Calculated properties

K2BiS2 (space group P-1) by an optimally tuned hybrid with spin-orbit coupling => calculated band gap 2.64 eV
AsO₅Sb (100) surface (space group #5) by HSE06, with the vacuum from r2SCAN+rVV10 => electron affinity by HSE06 at the most stable face 6.37 eV
CaPdAs (space group I41md) by r2SCAN+rVV10 => volume 21.1 Å³/atom
Hg4ZnTe5 (space group R3m) by r2SCAN+rVV10 => elongation of the equilibrium shape 1.04, flatness of the equilibrium shape 1, share of the equilibrium shape on its main form of face 51 %, mean surface energy of the equilibrium shape 0.27 J/m², formation energy of a 5 nm particle -0.146 eV per atom, sphericity of the equilibrium shape 0.90
Br₄F₃HRb₈ (space group #166) by r2SCAN+rVV10 => density 3.63 g/cm³, energy above competing phases 49 meV/atom, cohesive energy 3.17 eV/atom
B₁₈Ti₈V (space group #191) by PBEsol => shear modulus 267 GPa, Young's modulus 602 GPa
Cd₂F₂O₃Si (space group #36) by HSE06 => calculated least direct gap 4.13 eV, calculated band gap with spin-orbit coupling 3.82 eV, density 5.59 g/cm³, energy above competing phases 81 meV/atom
AgKSe (space group #194) by r2SCAN+rVV10 => density 4.73 g/cm³, energy above competing phases -20 meV/atom, cohesive energy 3.07 eV/atom; vs measured: AgKSe (PbFCl type, P4/nmm): density 4.84 g/cm³ (X-ray density, X-ray diffraction)
Bi2Al4O9 (space group Pbam), (001) surface, slab: large by the study of adsorption in HSE06 (starting from r2SCAN's structures) => adsorption energy of OH by HSE06 2.12 eV
Mo₆N₂PtRu₃ (space group #155) by r2SCAN => volume 13.2 Å³/atom
Mo₂Si₆V (space group #21) by OFR2 => formation energy -0.43 eV/atom
O₃PdSr (space group #62) by r2SCAN+rVV10 => volume 12.2 Å³/atom
beryllium carbide (space group #225) by r2SCAN+rVV10 => net magnetic moment 0.00 μB/atom
RbBa7Sc4Nb4O24 (space group P-43m), (310) surface by r2SCAN => surface energy 1.24 J/m2
Au₁₇In₁₅Th₁₆ (space group #217) by r2SCAN => shear modulus 35 GPa, Young's modulus 93 GPa
SrO2 (space group I41/acd) by r2SCAN => net magnetic moment 0.00 μB/atom
HfRh₂Sn (112) surface (space group #139) by r2SCAN => surface energy 1.40 J/m2
HNaO₉S₂Sr₂ (space group #152) by HSE06 => calculated least direct gap 6.67 eV
AgZn2GaSe4 (space group I-42m) by r2SCAN+rVV10 => density 5.53 g/cm³, energy above competing phases 9 meV/atom, cohesive energy 3.21 eV/atom
CaIn₄Rh₅ (space group #12) by PBEsol => formation energy -0.47 eV/atom
TaRu4Al3 (space group Im-3m) by r2SCAN => calculated band gap 0.00 eV
tetragonal Ge₃Nb₅ by r2SCAN => shear modulus 102 GPa, Young's modulus 260 GPa
Mg₂O₃RuSr₃ (space group #129) by r2SCAN+rVV10 => density 5.05 g/cm³, energy above competing phases 106 meV/atom, cohesive energy 4.70 eV/atom, states at Fermi level 0.12 per eV per atom
AsCaO₆Sb (space group #149) by r2SCAN+rVV10 => formation energy -2.05 eV/atom
wurtzite BeTe (space group P63mc) by r2SCAN+rVV10 => bulk modulus 61 GPa; vs measured: BeTe (zinc blende (B3), F-43m): bulk modulus 66.8 GPa (powder, 300 K)
LaGaO3 (space group P4/mbm) by r2SCAN => calculated band gap 3.86 eV; vs measured: LaGaO3 (orthorhombic perovskite, Pnma): band gap 4.4 eV
Ac₄₉Ru (space group #166) by PBEsol => formation energy 0.05 eV/atom
Ca₇F₄₈GeTe₈ (010) surface (space group #44) by r2SCAN (remark: perhaps lowered by a distortion) => surface energy 0.16 J/m2
Tl3AsSe3 (space group R3m) by a fit to the RPA's screening (on r2SCAN's bands) => inverse range of the screening 1.17 Å⁻¹
CuSi₃Ti₃ (114) surface (space group #63) by r2SCAN => surface energy 1.80 J/m2
B2 CoHf by r2SCAN => bulk modulus 152 GPa
Ca2TiO4 (space group Fd-3m) by r2SCAN => density 3.40 g/cm³, energy above competing phases 88 meV/atom, cohesive energy 6.19 eV/atom